DFT results

Crystal & Symmetry & Case & measured & Theory & Calculated band gap [eV] \\
\hline
SrIn2SnO6 & - & (11-20) film, about 11 Å thick (on the ordered crystal's own axes) & - & WC & 1.94 \\
Pb4GeSe5 & I4 & (110) surface, 13.4 Å film & bulk Pb4GeSe5 (alloy, Fm-3m): band gap = 0.35 eV (300 K) & HSEsol & 1.45 \\
In2BSb3 & I-4m2 & (100) surface, 6.4 Å film & - & HSEsol & 0.00 \\
tetragonal In1 La2 Pt2(1 0 0) slab & P4/mbm & thickness t = 3.9 Å & - & HSE06 & 0.00 \\
orthorhombic Cd1 Ir4 Mg2 Si1 & Fmm2 & - & - & LDA & 0.00 \\
tetragonal Al1 Fe2 Zn1(1 0 0) slab & I$\bar{4}$m2 & thickness t = 5.4 Å & - & PBEsol+DMFT & 0.00 \\
TbHO2 & P21/m & (010) surface, 3.6 Å film & - & HSE06 & 3.78 \\
monoclinic Co4 Hf1 Si4 V3 & Pm & - & - & r2SCAN & 0.00 \\